Simulation summary

hexagonal ZrPo in P6₃/mmc, +1% uniaxial strain along [1-100] by DFT (LDA) (remark: doubtful) → mean Fermi velocity 3.146 10⁵ m/s
rhombohedral CdPtSr₂ in R3m by rMS-RPBEl (remark: doubtful) → mean Fermi velocity 4.694 10⁵ m/s
ReMn2Ga in Fm-3m by vdW-DF-cx → mean Fermi velocity 2.561 10⁵ m/s
trigonal CV₂ in P3̄m1 by SCAN → mean Fermi velocity 2.375 10⁵ m/s
hexagonal HfN in P6₃/mmc, -2.25% uniaxial strain along [0001] by HISS (remark: doubtful) → mean Fermi velocity 8.860 10⁵ m/s
L10 AuCu in P4/mmm by DFT-r2SCAN (remark: doubtful) → mean Fermi velocity 9.868 10⁵ m/s
simple cubic Si by PBEsol+SOC (remark: doubtful) → mean Fermi velocity 13.06 10⁵ m/s
cubic Li₃Mg in Pm3̄m, on the lattice of MgGa3 by DFT-HSE06 (remark: doubtful) → mean Fermi velocity 9.908 10⁵ m/s
cubic Pt₃V in Pm3̄m, +3% biaxial strain in the (001) plane, other dimensions held by LDA (VWN) (remark: doubtful) → mean Fermi velocity 2.312 10⁵ m/s
cubic SnAuSb in F4̄3m by MS2 → mean Fermi velocity 6.703 10⁵ m/s
cubic SnTi₃ in Pm3̄m, +1.12% shear strain between [110] and [001] by OFR2 (remark: doubtful) → mean Fermi velocity 1.847 10⁵ m/s
tetragonal Eu₂STe in P4/mmm, +3% uniaxial strain along [100] by DFT-PBEsol → mean Fermi velocity 0.548 10⁵ m/s, spin polarisation near the Fermi level 95.03 %, largest spin moment on one atom 6.588 μB, energy relative to the unstrained cell 4.720 meV/atom, uniaxial stress, positive in tension 1.915 GPa
tetragonal Ni₂PtFe in P4/mmm by DFT-PBEsol (remark: doubtful) → mean Fermi velocity 2.815 10⁵ m/s
hexagonal SnBa in P6₃/mmc, on the lattice of BaBi by SCAN → mean Fermi velocity 2.834 10⁵ m/s
orthorhombic PbBaAsCl in Pmm2, on the lattice of BaPbPCl by BEEF-vdW (remark: doubtful) → mean Fermi velocity 3.018 10⁵ m/s
orthorhombic AgAu₃ in Pmm2 by WC → mean Fermi velocity 11.03 10⁵ m/s
orthorhombic PdEu in Cmcm by DFT-PBEsol → mean Fermi velocity 0.369 10⁵ m/s, spin polarisation near the Fermi level 95.74 %, largest spin moment on one atom 6.516 μB
NbNi2Al in P4/mmm by OFR2 (remark: doubtful) → mean Fermi velocity 4.358 10⁵ m/s
hexagonal MnTe in P6₃/mmc by DFT-PBEsol → mean Fermi velocity 3.037 10⁵ m/s, largest spin moment on one atom 3.573 μB; vs lab value: ordered moment = 4.62 μB (for Mn, at 2 K, by neutron diffraction, on a single crystal)
cubic IrRuGa₂ in Fm3̄m by DFT-r2SCAN (remark: doubtful) → mean Fermi velocity 8.646 10⁵ m/s
HgTe in P63/mmc by DFT-PBEsol (remark: doubtful) → mean Fermi velocity 3.295 10⁵ m/s
NiAs-type ScTe in P63/mmc, -0.8% uniaxial strain along [11-20] by DFT-r2SCAN (remark: doubtful) → mean Fermi velocity 3.040 10⁵ m/s
cubic Cu₃W in Fm3̄m, -2.4% biaxial strain in the (001) plane by DFT-r2SCAN → mean Fermi velocity 3.669 10⁵ m/s, energy relative to the unstrained cell 0.507 meV/atom, mean in-plane stress, positive in tension -0.082 GPa
orthorhombic AgSbTe₂ in Cmmm by DFT-HSE06 (remark: doubtful) → mean Fermi velocity 9.237 10⁵ m/s
tetragonal MoIn in P4/nmm by DFT (LDA) (remark: doubtful) → mean Fermi velocity 4.889 10⁵ m/s
tetragonal RhCo in P4/nmm by DFT (LDA) → mean Fermi velocity 3.168 10⁵ m/s, spin polarisation near the Fermi level -4.28 %, shear modulus (Hill average) 152.9 GPa, Young's modulus (Hill average) 387.7 GPa, elastic constant C11 510.4 GPa, elastic constant C12 133.8 GPa
tetragonal MoTi₃ in I4/mmm by rVV10 → mean Fermi velocity 2.143 10⁵ m/s
tetragonal CdPdSr₂ in P4/mmm by vdW-DF2 (remark: doubtful) → mean Fermi velocity 5.237 10⁵ m/s
tetragonal AlNb₃ in P4/mmm, +3% shear strain between [110] and [001] by r2SCAN-L (remark: doubtful) → mean Fermi velocity 3.307 10⁵ m/s
MgZnGa in I4mm by DFT-PBEsol (remark: doubtful) → mean Fermi velocity 11.50 10⁵ m/s
Ni3Al in I4/mmm by MS1 → mean Fermi velocity 1.814 10⁵ m/s
tetragonal BiIn in P4/mmm by DFT-HSE06 (remark: doubtful) → mean Fermi velocity 9.947 10⁵ m/s